Simulation summary

[DFT (r2SCAN)] Zr(SO4)2 (Pnma): volume = 11.8 Å³ per atom [measured: volume = 11.60 Å³/atom (diffraction)]
[DFT (r2SCAN)] Hf₇NbO₃₂Zn₁₆ (C2/m): volume = 12.7 Å³ per atom
[r²SCANh] Mg8Cd15SnS24 (P1): volume = 24.6 Å³ per atom
[DFT (r2SCAN)] Ge₄IrNi₃ (Pm): volume = 13.9 Å³ per atom
[r²SCAN+rVV10] Ag3BiTe4 (P2/m): volume = 28.8 Å³ per atom
[DFT (r2SCAN)] BeC₇Si₄V₂₀ (Cmm2): volume = 10.7 Å³ per atom
[hybrid DFT (HSE06)] beta-tantalum oxynitride: volume = 10.6 Å³ per atom [measured: volume = 10.66 Å³/atom (diffraction)]
[DFT (r2SCAN)] Hf2Ni3Si4 (Cmce): volume = 13.3 Å³ per atom
[DFT (r2SCAN)] Ag₄Sc (I4/m): volume = 17.7 Å³ per atom [measured: volume = 17.58 Å³/atom (diffraction)]
[DFT (r2SCAN)] MgIn2N2 (R-3m): volume = 14.5 Å³ per atom
[DFT (r2SCAN)] Bi₃InO₇ (C222₁): volume = 14.5 Å³ per atom
[DFT (r2SCAN)] CuLaSTe (P2₁/c): volume = 23.8 Å³ per atom [measured: volume = 23.46 Å³/atom (153 K, diffraction)]
[HSE06+D3] Ge₂SeTe (R3m): volume = 24.8 Å³ per atom
[DFT (r2SCAN)] K2NiF4-type distrontium ruthenate, NSP calculation: volume = 13.6 Å³ per atom [measured: Sr2RuO4 (I4/mmm): volume = 13.60 Å³/atom (diffraction)]
[DFT (r2SCAN)] Ag₃FS (R3): volume = 19.3 Å³ per atom
[hybrid DFT (HSE06)] CdMg₂Te₃ (Cc): volume = 34.3 Å³ per atom